Calculated properties

HSE06 run on Co1 Ge1 La1 (P4/nmm), spins ferromagnetic finished: average DOS within approximately ±0.4 eV of the Fermi level = 0.431 states/eV per atom, near-E_F spin polarization = -1.35 %, maximum local spin moment = 1.830 Bohr magnetons
rev-vdW-DF2 run on Ag4 Ca5 Pd1 (P4/mmm) finished: average DOS within approximately ±0.2 eV of the Fermi level = 0.602 states/eV per atom
PET-MAD-S 1.6+D3(BJ) (machine-learned potential) run on H1 I1 Na2 (P4/mmm) finished: formation energy = -0.78 eV/atom
LDA run on Hf1 S6 Zr2 (P3̄m1) finished: cell volume per atom = 18.0 Å³/atom
optB88-vdW run on Nb1 Si6 V2 (C222), on the lattice of NbV2Ge6 finished: average DOS within approximately ±0.2 eV of the Fermi level = 0.533 states/eV per atom
PBEsol+D3 run on H1 In1 O1 (P1̄) finished: calculated bandgap energy = 0.26 eV
MACE-MPA-0 (machine-learned potential) run on kotulskite (PdTe) (P63/mmc) finished: polycrystalline shear modulus in the Voigt-Reuss-Hill approximation = 15.78 GPa, polycrystalline Young's modulus (Hill) = 44.67 GPa, single-crystal elastic constant C11 = 114.2 GPa, single-crystal elastic constant C12 = 85.68 GPa, single-crystal elastic constant C13 = 71.32 GPa, single-crystal elastic constant C33 = 108.3 GPa
r²SCAN+D3(BJ) run on C1 Cl1 N1 (Pmmn), at 4.5 GPa (remark: without LO-TO splitting) finished: highest Γ-point phonon frequency = 2283 cm-1; vs experimental value: C1 Cl1 N1 (Pmmn) at ambient pressure: highest zone-centre phonon 2210 cm⁻¹ (polycrystal, 78 K, Raman)
r²SCAN run on Al2 Mo5 (R3̄m) finished: cell volume per atom = 15.4 Å³/atom
RPA@PBEsol run on FeIrNiGa (F-43m) (remark: doubtful: it includes the strain energy of another functional's geometry) finished: formation energy = -0.30 eV/atom
MACE-MPA-0 (machine-learned potential) run on Co3Cu3Al2 (Amm2) finished: cell volume per atom = 11.8 Å³/atom
MS1 run on Hf1 K1 O6 Ti1 Y1 (F4̄3m), at 8 GPa finished: m_e* = 0.52 mₑ
PBEsol+D3(BJ) run on ordered In₀.₂₅Al₀.₇₅Te (P6₃mc) finished: calculated lowest direct bandgap = 1.284 eV
GGA-PBEsol run on C4 Nb3 (Immm), on the lattice of Nb3B4 finished: incompressibility = 273 GPa
HSE12 run on ZnRh7 (Fm-3m) finished: incompressibility = 271 GPa
LDA run on ordered AgCl₀.₅I₀.₂₅Br₀.₂₅ (Aem2) finished: m_e* = 0.22 mₑ
PBEsol+D3 run on carbon diselenide (Pbcn) (remark: doubtful) finished: m_e* = 0.86 mₑ
BLYP run on C1 Hf1 Ru3 (Pm3̄m) finished: average DOS within approximately ±0.2 eV of the Fermi level = 0.303 states/eV per atom
GGA-PBEsol run on Pd2AgGe (P4/mmm) finished: incompressibility = 162 GPa
r²SCAN run on manganese(III) fluoride (C2/c), spins parallel finished: cell volume per atom = 13.4 Å³/atom; vs experimental value: MnF3 (C2/c): volume 12.55 Å³/atom (diffraction)
GGA-PBEsol run on P1 Sn1 Te3 (P1̄) finished: formation energy = 0.00 eV/atom
SevenNet-0 (machine-learned potential) run on Cs2Zn2SbP (P-6m2) finished: polycrystalline shear modulus in the Voigt-Reuss-Hill approximation = 9.65 GPa, polycrystalline Young's modulus (Hill) = 25.20 GPa, single-crystal elastic constant C11 = 51.59 GPa, single-crystal elastic constant C12 = 30.15 GPa, single-crystal elastic constant C13 = 7.66 GPa, single-crystal elastic constant C33 = 24.87 GPa
PET-OMat-S (machine-learned potential) run on Fe1 Ir1 Pt6 (I4/mmm) finished: lowest optical phonon frequency at Γ (imaginary shown as negative) = 74.76 cm-1
PBE0 run on O1 Sb2 Yb4 (I4/mmm), on the lattice of Yb4As2O finished: onset of the high-absorption region (α ≥ 10/μm) = 2.437 eV, reflectivity R(λ = 589 nm) = 28.41 %, real part of the complex refractive index at 589 nm = 3.278, absorption index k at 589 nm = 0.117, real part of the complex refractive index at 193 nm = 2.063, absorption index k at 193 nm = 1.687
HSE06 run on BeSe (P63/mmc) finished: unit cell dimension a = 3.495 Å, cell parameter along the c axis = 5.519 Å, density = 5.004 g/cm3, mean nearest-neighbour distance = 2.445 Å, shortest Se nearest-neighbour distance = 2.445 Å, longest Se bond length in the first coordination shell = 2.445 Å; vs experimental value: BeSe (sphalerite, F-43m): density 4.315 g/cm³
GGA-PBEsol run on Ca3WO6 (Fm-3m) finished: cell volume per atom = 13.6 Å³/atom; vs experimental value: Ca3WO6 (P21/c): volume 12.91 Å³/atom (diffraction)
TASK run on Hg5S4Te (I-4) finished: median of the optical transition energies = 3.175 eV
r²SCAN+rVV10 run on Cr1 Hf2 N4 Zr1 (Pmmm) finished: net magnetic moment μ = 0.36 μ_B/atom
EAM (force field) run on Co2 Fe5 (C2/m) finished: cell volume per atom = 11.5 Å³/atom
rSCAN run on Al1 Bi1 O3 (P3̄m1) finished: hole effective mass (harmonic mean over directions) = 1.372 mₑ
r²SCAN run on Pb2FeTaO6 (Pmm2) (remark: not the ground state) finished: formation energy = -2.05 eV/atom
r²SCAN run on As1 Ga3 P1 Sb1 (P3m1), P3m1 order with 8% unlike pairs finished: formation energy = -0.34 eV/atom